Calculated properties

cubic Pd3Sn (Fm-3m, cubic) | HSE06 hybrid DFT | density of states within about 0.2 eV of the Fermi level: 0.316 states/eV per atom | mean Fermi velocity: 11.10 10⁵ m/s
monoclinic RbTaI6 (C2/m, monoclinic) | PBE0 | calculated smallest direct gap: 2.497 eV
Cu3N (Pm-3m), +1.6% biaxial strain in the (110) plane, other dimensions held | WC | calculated band gap: 0.17 eV; vs measured: unstrained Cu3N (anti-ReO3, Pm-3m): optical gap 1.92 eV (UV-vis absorption)
hexagonal Al3Y3AgCuCd (P-6, hexagonal) | PET-MAD-S 1.6 (machine-learned potential) | energy of formation: -0.46 eV/atom
monoclinic MgCo2O3 (C2/m, monoclinic) | r2SCAN meta-GGA | largest spin moment on one atom: 2.675 μB
trigonal RbGeBiI6 (P312, trigonal) | r2SCAN meta-GGA | mean electron mass: 0.61 m_e
tetragonal CrFe2Ni5 (I4/mmm, tetragonal), biaxially strained by -2% in the (001) plane | SCAN+rVV10 | net moment: 1.33 μB/atom
cubic KHgH3 (Pm-3m, cubic) | r2SCAN meta-GGA | density: 5.960 g/cm³ | mean distance to the nearest neighbour: 2.206 Å | lattice constant a: 4.074 Å | mean distance from the H site to its 2 nearest neighbours: 2.037 Å
orthorhombic ordered Hf0.5Zr0.5Zn2 (Immm, orthorhombic) | vdW-DF3-opt1 | density of states within about 0.2 eV of the Fermi level: 0.704 states/eV per atom
cubic Mn3Ge (Pm-3m, cubic), +1.5% shear deformation between [001] and [110] | r2SCAN meta-GGA | calculated band gap: 0.00 eV; vs measured: unstrained Mn3Ge (phase not stated): band gap 0 eV (a metal, no gap)
triclinic In5AlAs2P4 (P1, triclinic) | DFT (PBEsol) | calculated band gap: 0.67 eV
cubic MoMnFeAl (F-43m, cubic) | DFT (PBEsol) | lowest optical phonon at the zone centre (negative if imaginary): 194.9 cm⁻¹
Zn6SSe2Te3 (Pm), +1.5% biaxial strain in the (001) plane | Stillinger-Weber (force field) | volume: 25.6 Å³/atom
cubic Mn3Sn (Fm-3m, cubic) | HSE06 hybrid DFT (remark: not the ground state; doubtful) | volume: 18.1 Å³/atom; vs measured: Mn3Sn (P63/mmc): volume 15.77 Å³/atom (diffraction)
tetragonal Sr2BiI (P4/mmm, tetragonal) | TM | volume: 38.4 Å³/atom
K2HfTaO6 (P4/mmm), P4/mmm order with 33% unlike pairs | SCAN+rVV10 | density of states within about 0.4 eV of the Fermi level: 0.503 states/eV per atom
rhombohedral CsTcI6 (R-3m, rhombohedral) | PET-MAD-S 1.6 (machine-learned potential) | volume: 43.0 Å³/atom
monoclinic ordered Ti2Mo0.5W0.5SeTe5 (Cm, monoclinic), uniaxial [010] strain of -2% | r2SCAN meta-GGA | density of states within about 0.4 eV of the Fermi level: 0.684 states/eV per atom
trigonal TiNb3Se8 (P-3m1, trigonal), same cell size and shape as TiNb3S8 | r2SCAN+D3(BJ) | reflectance at 589 nm: 33.13 % | refractive index at 589 nm: 2.105 | extinction coefficient at 589 nm: 1.718 | refractive index at 193 nm: 1.781 | extinction coefficient at 193 nm: 2.123
triclinic NaAuI6 (P-1, triclinic) | DFT (PBEsol) | mean electron mass: 1.06 m_e
Nb2Cr2CN2 (Imm2) | DFT (PBEsol) (remark: doubtful) | density of states within about 0.2 eV of the Fermi level: 0.592 states/eV per atom | spin polarisation near the Fermi level: 22.93 % | largest spin moment on one atom: 1.698 μB
cubic Fe4PtPd (F-43m, cubic), spin arrangement: tetrahedral | DFT (PBEsol) | net moment: 0.00 μB/atom
hexagonal ordered Mg6ZnIn1.5Ga0.5 (P-6, hexagonal), +3% equibiaxial strain in (10-10), other strain components zero | r2SCAN meta-GGA | calculated band gap: 0.00 eV
trigonal Cd5BeSe4Te2 (P3m1, trigonal) | HSE06 hybrid DFT | calculated smallest direct gap: 1.002 eV
tetragonal Fe3Co3Pd2 (P4mm, tetragonal), under 9 GPa | DFT (PBEsol) | change in volume: -3.806 %
tetragonal manganese aluminum (P4/mmm, tetragonal), ε = -2.25% along [001], all other strain components zero | DFT-LDA | net moment: 0.99 μB/atom
trigonal ZrSe2O6 (P-3m1, trigonal) | HSE06+D3 (remark: doubtful: it relaxed to a cell whose proportions differ from the given one's by over 8%) | volume: 17.1 Å³/atom
rhombohedral NbCo3Si4 (R3, rhombohedral) | HSE06 hybrid DFT | energy of formation: -0.12 eV/atom
LiSr2AgP2 (P-6m2) | AM05 | lowest optical phonon at the zone centre (negative if imaginary): 94.11 cm⁻¹
monoclinic Y3Sc3P2As3Sb (Cm, monoclinic) | PET-MAD-S 1.6 (machine-learned potential) | energy of formation: -1.62 eV/atom
monoclinic Ir3PtPd3Al (C2/c, monoclinic) | r2SCAN meta-GGA | lowest optical phonon at the zone centre (negative if imaginary): 62.06 cm⁻¹
rhombohedral YAlCO (R-3m, rhombohedral) | SCAN+rVV10 | calculated smallest direct gap: 1.391 eV